Computed values

Calculations on ZrPt2 (space group I4/mmm) with HSE06 yield a theoretical E_gap of 0.00 eV.
Calculations on shcherbinaite (V2O5) (biaxially strained by -1.5% in the (100) plane) with r2SCANh yield a theoretical E_gap of 3.00 eV. As measured, unstrained V2O5 (Pmmn) has a band gap of 2.23 eV.
Calculations on S7 Se1 Ti3 Zr1 (space group P3m1) (using the ZrSn3S7Se cell parameters) with HISS yield a theoretical E_gap of 1.17 eV.
With HSE06, we obtain for Cd1 Hg1 S3 Zn1 (space group Pmm2) a theoretical E_gap of 1.66 eV.
Calculations on Ca2 Ge1 I6 (space group R-3m) (using the Sr2GeI6 cell parameters) with DSH (remark: doubtful: the k-mesh, or the interpolation on it, may be too coarse) yield a theoretical E_gap of 3.84 eV.
With r2SCAN-L, we obtain for As2 Ga5 N6 Sb3 (space group P3m1) a theoretical E_gap of 0.00 eV.
With LDA, we obtain for Ir1 Pt1 (space group Pmma) a theoretical E_gap of 0.00 eV.
With HSE06, we obtain for Ag1 Au3 Ca4 P4 (space group Imm2) a theoretical E_gap of 0.00 eV.
Calculations on Ba1 Sn2 (space group Pnma) with MVS yield a theoretical E_gap of 0.47 eV.
With evGW0@r2SCAN, we obtain for Cl3 In1 K1 (space group R3) (biaxially strained by -1% in the (0001) plane) a theoretical E_gap of 4.51 eV.
With DD-RSH-CAM, we obtain for Hg2 Mg1 Te6 Zn3 (space group P3m1) (-2.4% [0001] uniaxial strain) a theoretical E_gap of 1.45 eV.
With HSE12s, we obtain for MgAg2Cu (space group I4/mmm) (-1.2% biaxial strain in the (110) plane) a theoretical E_gap of 0.00 eV.
With PBEsol, we obtain for NbWCr2 (space group Fm-3m) a theoretical E_gap of 0.00 eV.
With HSE06, we obtain for Pb5 Sr1 Te6 (space group C2/m) (biaxially strained by +4.5% in the (010) plane) a theoretical E_gap of 1.48 eV.
With HSE06, we obtain for Sr2SbBr (space group I41/amd) a theoretical E_gap of 1.66 eV.
With r2SCAN, we obtain for Sn1 V2 (space group I4/mmm) (biaxially strained by -1% in the (100) plane) a theoretical E_gap of 0.00 eV.
With AM05, we obtain for Ag4 Rh1 (space group I4/m) a theoretical E_gap of 0.00 eV.
Calculations on chalcopyrite MgSiAs2 with PBE0@PBE yield a theoretical E_gap of 2.37 eV. Experimentally, MgSiAs2 (I-42d) has an optical gap of 1.83 eV (at an unstated temperature).
With HSE06, we obtain for Al2 As1 In1 P2 (space group I-4m2) (-1.2% [110] uniaxial strain) a theoretical E_gap of 2.08 eV.
With r2SCAN, we obtain for Al2NP (space group Pmc21) (at 4 GPa) a theoretical E_gap of 1.02 eV.
With PBEsol, we obtain for Ag2 Au1 Rb1 S2 (space group C2/m) a theoretical E_gap of 1.48 eV.
With HSE06, we obtain for Ge2 Lu1 O8 Ta1 (space group I-4) a theoretical E_gap of 5.11 eV.
Calculations on Cu2ZnSnSe4 (space group I-42m) with PBEsol+U (remark: doubtful: so small a gap may close between the k-points) yield a theoretical E_gap of 0.09 eV. In experiments on Cu2ZnSnSe4 (tetragonal (kesterite or stannite), I-4), the band gap is 0.93 eV (300 K, spectroscopic ellipsometry).
With GW (G0W0@LDA), we obtain for 2H-AgInO2 a theoretical E_gap of 1.64 eV. Measurements on AgInO2 (R-3m) find an optical gap of 2.1 eV (from a Tauc plot, at an unstated temperature, by diffuse reflectance, on a powder).
Calculations on ordered SrSe0.5S0.5 (space group P4/mmm) with HSE06 yield a theoretical E_gap of 3.26 eV.
Calculations on AuCuF6 (space group R-3) with r2SCAN+SOC (remark: doubtful: the gap is so narrow that the bands may be crossed or inverted) yield a theoretical E_gap of 0.13 eV.
With PBEsol, we obtain for Ir1 Li1 Se2 (space group R-3m) (biaxially strained by -1.5% in the (11-20) plane) a theoretical E_gap of 0.62 eV.
Calculations on rock salt InTe (-3% [111] uniaxial strain) with HSE06 yield a theoretical E_gap of 0.00 eV. When unstrained InTe (I4/mcm) is measured, the band gap is 0.22 eV (polycrystal, optical absorption).
With DD-r2SCANH+SOC, we obtain for Br3 Cs1 Sn1 (space group R-3c) a theoretical E_gap of 1.36 eV.
With PBEsol, we obtain for InAlGaAs2Sb (space group Cm) a theoretical E_gap of 0.00 eV.
With AM05, we obtain for MgCuZnCdSe4 (space group I-4) a theoretical E_gap of 0.00 eV.
With PBEsol, we obtain for B4 In1 P2 Sb3 (space group R3m) (under 4 GPa) a theoretical E_gap of 0.00 eV.